First-principles data

crystal; symmetry; system; functional; result; experimental value
Cd3MgSSe3; P3m1; -; DFT-PBEsol; theoretical direct gap Eg,dir 0.884 eV; -
MgBeSe2; #156; -; WC; theoretical direct gap Eg,dir 2.532 eV; -
Cs4RbKP2; #189; -; DFT-HSE06; theoretical direct gap Eg,dir 0.813 eV; -
Hg3Zn4Te7; #8; -; DFT-HSE06; "theoretical direct gap Eg,dir 1.077 eV; Voigt–Reuss–Hill shear modulus 20.26 GPa; E_Hill 52.73 GPa; isotropic Poisson ratio (VRH) 0.301; longitudinal acoustic velocity (polycrystalline average) 3.286 km s⁻¹; transverse sound velocity vt of the polycrystalline aggregate 1.752 km s⁻¹"; -
PbAg2GeO4; I222; at 8 GPa; DFT-HSE06; "theoretical direct gap Eg,dir 2.593 eV; hole eff. mass (directional harmonic avg.) 0.822 mₑ"; -
rutile MgF2; P42/mnm; -; HSE06@PBE; theoretical direct gap Eg,dir 9.457 eV; band gap = 12.4 eV (reflectance)
Ge3Cl2Br4; #164; +2.4% biaxial strain in the (0001) plane; rev-vdW-DF2; theoretical direct gap Eg,dir 2.246 eV; -
K2ZrTiO6; #8; +0.8% uniaxial strain along [100]; GW (G0W0@r2SCAN); theoretical direct gap Eg,dir 4.622 eV; -
Al8P5As3; #38; -; DD-r2SCANH; theoretical direct gap Eg,dir 2.440 eV; -
Mg5TeSe4; #71; -; HSE12; "theoretical direct gap Eg,dir 1.887 eV; hole eff. mass (directional harmonic avg.) 0.429 mₑ"; -
ZnNbVO6; #8; +1% uniaxial strain along [100]; DFT-HSE06; "theoretical direct gap Eg,dir 4.069 eV; elastic strain energy 0.628 meV atom⁻¹; applied uniaxial stress (σ > 0 for tension) 1.334 GPa"; -
beta-GaS; -; -0.75% uniaxial strain along [11-20]; HSE06+D3; "theoretical direct gap Eg,dir 2.899 eV; hole eff. mass (directional harmonic avg.) 0.547 mₑ; elastic strain energy 0.456 meV atom⁻¹; applied uniaxial stress (σ > 0 for tension) -0.829 GPa"; unstrained GaS (P63/mmc): smallest direct gap = 2.79 eV (powder, diffuse reflectance)